Q: What does N12 give for ScRbO₂ (I4̄2d)?
A: The directionally averaged hole effective mass (harmonic mean) is 2.070 mₑ.

Task: estimate the TPSSh result for r-boron nitride (R3m) (under uniaxial strain of +3% in the [112̄0] direction, other dimensions fixed).
Answer: theoretical energy gap 4.8 eV
When unstrained BN (3-layer polytype, R3m) is measured, the optical gap is 5.95 eV (8 K, micro-photoluminescence).

Task: estimate the r2SCAN+rVV10 result for Ti₄C₃O (Cmmm).
Answer: atomic volume 10 Å³ per atom

Q: What does PBEsol give for Zn₂NiRu (P4/mmm) (at the lattice parameters of FeNiZn₂)?
A: The minimum optical phonon frequency ω_min at the Γ point (imaginary modes negative) is 130.3 cm-1.

Q: What does B1WC give for AgLuFr₂Br₆ (Fm3̄m) (-0.75% uniaxial deformation along [110]) (remark: doubtful: the step to a band edge, which was taken from another method's bands, may not hold here)?
A: The theoretical energy gap is 4.0 eV.

Q: What does revTPSS give for Ni₃Ru₃MoTi (P4mm)?
A: The E_f is -0.2 eV/atom.

Task: estimate the r2SCAN+D3(BJ) result for AgNCO (P2₁/m).
Answer: minimum optical phonon frequency ω_min at the Γ point (imaginary modes negative) 31.04 cm-1

Task: estimate the GAM result for Ag₃Fr₂I₂Br₃ (C2/m).
Answer: theoretical direct band gap 2.353 eV

Q: What does r2SCAN give for Ge2Si (I41/amd)?
A: The lattice constant a is 3.954 Å, the unit-cell edge length c is 16.71 Å, the D_calc is 4.407 g cm⁻³, the mean NN distance is 2.404 Å, the d_min(Si–first shell) is 2.404 Å and the first-shell Si bond distance (max.) is 2.404 Å.

Q: What does PBEsol give for BaMgAu2Sn (I-4m2)?
A: The theoretical energy gap is 0.0 eV.

Task: estimate the MACE-MPA-0 (machine-learned potential) result for GaAg₂SrSi (C2).
Answer: max. Γ phonon freq. (computed cell) 211.5 cm-1

Task: estimate the GAM result for Zr4SnGe (Imma).
Answer: atomic volume 22 Å³ per atom

Task: estimate the PBEsol result for CdCaSi₂N₄ (I4̄).
Answer: me* 0.33 mₑ

Task: estimate the r2SCAN result for Ni₅Sc (F4̄3m).
Answer: minimum optical phonon frequency ω_min at the Γ point (imaginary modes negative) 106.8 cm-1

Q: What does r2SCAN+D3(BJ) give for RbKCaH4 (I4mm)?
A: The atomic volume is 20 Å³ per atom.

Q: What does r2SCAN give for alpha-silver gallium oxide (+2% uniaxial deformation along [112̄0])?
A: The theoretical energy gap is 1.1 eV.
When unstrained AgGaO2 (3-layer polytype, R-3m) is measured, the band gap is 2.5 eV (powder, diffuse reflectance).

Task: estimate the r2SCAN result for half-Heusler RuZrTe.
Answer: directionally averaged hole effective mass (harmonic mean) 0.704 mₑ

Q: What does PBEsol give for TaNb (Fd-3m)?
A: The density of states within about 0.2 eV of the Fermi energy is 1.373 states/eV per atom, the avg. Fermi velocity vF is 5.551 10⁵ m/s, the Hill shear modulus is 56.71 GPa, the E_Hill is 155.1 GPa, the stiffness matrix element C11 is 287.0 GPa and the stiffness matrix element C12 is 149.9 GPa.

Q: What does HSE06 give for Ni₂B (dinickel boride) (C2/m) (remark: doubtful: it includes the strain energy of another functional's geometry)?
A: The E_f is -0.2 eV/atom.
Experimentally, Ni2B (tetragonal, I4/mcm) has a formation enthalpy of -63.8 kJ/mol, or -0.22 eV/atom (298 K).

Q: What does SevenNet-l3i5 (machine-learned potential) give for B2 TiRu (Pm-3m) (-4.5% uniaxial strain along [111])?
A: The strain energy is 16.51 meV per atom and the uniaxial stress (tension positive) is -8.265 GPa.

Task: estimate the PBEsol result for Cd5SSe2Te2 (R3m).
Answer: incompressibility 48 GPa

Task: estimate the HSE06 result for Ba3TiZr2O9 (P-3m1).
Answer: theoretical energy gap 4.1 eV

Task: estimate the vdW-DF3-opt2 result for ordered HgS₀.₅Se₀.₂₅Te₀.₂₅ (R3m).
Answer: atomic volume 29 Å³ per atom

Task: estimate the PET-OMat-S (machine-learned potential) result for AlCoVLi (F4̄3m) ((001) biaxial strain, ε = +2.4%).
Answer: minimum optical phonon frequency ω_min at the Γ point (imaginary modes negative) 209.9 cm-1

Q: What does HSE06+D3 give for BiSBr (bismuth sulfide bromide) (P2₁/m)?
A: The minimum optical phonon frequency ω_min at the Γ point (imaginary modes negative) is 38.56 cm-1.

Q: What does r2SCAN+rVV10 give for SnAu₂Sb (R3̄m) ((112̄0) biaxial strain, ε = +1.5%)?
A: The density of states within about 0.2 eV of the Fermi energy is 0.440 states/eV per atom, the avg. Fermi velocity vF is 10.37 10⁵ m/s, the strain energy is 2.983 meV per atom and the mean biaxial stress (tension positive) is 1.355 GPa.

Task: estimate the PBEsol result for In₃BP₃Sb (Amm2).
Answer: me* 0.06 mₑ

Q: What does r2SCAN give for ScCa₂Se₃ (C2/m)?
A: The density of states within about 0.4 eV of the Fermi energy is 0.426 states/eV per atom.

Task: estimate the HSE06 result for BiLu₂SbO₆ (R3) (remark: doubtful: it includes the strain energy of another functional's geometry).
Answer: E_f -2.4 eV/atom

Q: What does LDA give for NiCu₃Ru₄P₄ (P4̄3m) (at the lattice parameters of Ru₄NiPd₃P₄) (remark: doubtful)?
A: The density of states within about 0.4 eV of the Fermi energy is 0.457 states/eV per atom.

Task: estimate the PBEsol result for CaNi4O8 (R-3m) (-0.5% uniaxial strain along [0001]).
Answer: minimum optical phonon frequency ω_min at the Γ point (imaginary modes negative) 139.2 cm-1

Task: estimate the r2SCAN+rVV10 result for Sn₃Ge₃Se₂Te₄ (Cm).
Answer: atomic volume 28 Å³ per atom